DFT results

formula  symmetry  case  functional  V/N [Å³/atom]  experiment
tetragonal Li2MoTe4  I-42m, No. 121  -  r²SCAN+rVV10  32.6  -
rhombohedral O6TeW  R-3, No. 148  -  MACE-MPA-0 (machine-learned potential)  12.6  -
orthorhombic carbon tet  Fdd2, No. 43  -  r²SCAN+D3(BJ)  26.1  -
triclinic CH7Ga3O  P-1, No. 2  under an applied pressure of 1.5 GPa  r²SCAN+D3(BJ)  12.5  -
cubic cadmium monosulfide  F-43m, No. 216  -  HSE  25.5  volume 24.81 Å³/atom (diffraction)
orthorhombic CuNbRh2Ti  Ama2, No. 40  -  r²SCAN+rVV10  15.4  -
tetragonal RhTi  -  -2% (001) biaxial strain  GGA-PBEsol  14.1  unstrained RhTi (P4/mmm): volume 14.60 Å³/atom (diffraction)
tetragonal Cu8Ru  I4/mmm, No. 139  -  GFN1-xTB (tight binding)  14.0  -